Simulation summary

- 2H delafossite YCuO2, Ta atom occupying an Y lattice site, x_Ta = 12.5%: HSE06 (remark: doubtful: the moment doesn't fit the electron count, so bands are partly filled on this k-mesh) calculated widest band gap in the vicinity of the Fermi level 1.872 eV, calculated occupied-unoccupied gap 0.000 eV, total magnetic moment per cell 1.5 Bohr magnetons, highest spin magnetic moment among all atomic sites 0.678 Bohr magnetons; vs lab value: undoped YCuO2 (phase not stated): optical gap = 3.5 eV
- trigonal InGa3N4 [P3m1, #156]: LDA calculated widest band gap in the vicinity of the Fermi level 0.638 eV, calculated occupied-unoccupied gap 0.638 eV; vs lab value: In0.25Ga0.75N (alloy, wurtzite, P63mc): band gap = 2.71 eV (film, spectroscopic ellipsometry)
- PdTl2F6 [Fm-3m], Ge substituting for Tl, 1 in 8: r²SCAN0 calculated widest band gap in the vicinity of the Fermi level 1.493 eV, calculated occupied-unoccupied gap 0.691 eV, total magnetic moment per cell 1 Bohr magnetons, highest spin magnetic moment among all atomic sites 0.586 Bohr magnetons
- In5Al3As2Sb6 [Pm], Te substituting for Sb (site 1 of 6), 1 in 12: r²SCAN+D3(BJ) calculated widest band gap in the vicinity of the Fermi level 0.301 eV, calculated occupied-unoccupied gap 0.000 eV
- cubic LiZrNiIn [F-43m, #216], Pt atom occupying a Ni lattice site, site fraction 1/8: HSE06 calculated widest band gap in the vicinity of the Fermi level 0.743 eV, calculated occupied-unoccupied gap 0.743 eV
- monoclinic CaAl4O7 [C2/c, #15], C atom occupying an O lattice site (site 1 of 4), site fraction 1/28: LDA (remark: doubtful) calculated widest band gap in the vicinity of the Fermi level 1.066 eV
- monoclinic LaBiO4 [P21/c, #14], Ge atom occupying a Bi lattice site, site fraction 1/4: r²SCAN+D3(BJ)-ATM calculated widest band gap in the vicinity of the Fermi level 1.451 eV, calculated occupied-unoccupied gap 0.893 eV
- wolframite-type GaTaO4: rMGGAC calculated widest band gap in the vicinity of the Fermi level 4.361 eV, calculated occupied-unoccupied gap 4.361 eV; vs lab value: band gap = 4.61 eV (powder, diffuse reflectance)
- trigonal Hf4S3Se5 [P3m1, #156], P atom occupying a Se lattice site (site 4 of 5), site fraction 1/20: HSE06+D3(BJ) (remark: doubtful: a missing or small moment may come from starting with too little spin, or none) calculated widest band gap in the vicinity of the Fermi level 0.775 eV, calculated occupied-unoccupied gap 0.000 eV, total magnetic moment per cell 0.000 Bohr magnetons, highest spin magnetic moment among all atomic sites 0.000 Bohr magnetons
- InAl5N5P [Cm], neutral N vacancy (site 4 of 5), 36-atom cell: r2SCAN calculated widest band gap in the vicinity of the Fermi level 0.672 eV, calculated occupied-unoccupied gap 0.000 eV
- trigonal InGa2AlP4 [P3m1, #156], Tl atom occupying an In lattice site, site fraction 1/4: DD-RSH-CAM calculated widest band gap in the vicinity of the Fermi level 1.790 eV, calculated occupied-unoccupied gap 1.790 eV
- BiAsSe3, neutral Se vacancy (next to 3 Bi) in a sheet, 45-atom cell: HISS+SOC calculated widest band gap in the vicinity of the Fermi level 0.589 eV, calculated occupied-unoccupied gap 0.589 eV